Simulation summary

Within OFR2, trigonal barium silicide (pressure: 4 GPa) is found to have a mean atomic volume of 23.4 Å³/atom. Experimentally, BaSi2 (P-3m1) at ambient pressure has a volume of 25.20 Å³/atom (diffraction).
Within DFT-PBEsol, tetragonal Ca2Pd in #140 (remark: without LO-TO splitting) is found to have an ω_max(Γ) of 203 cm^-1.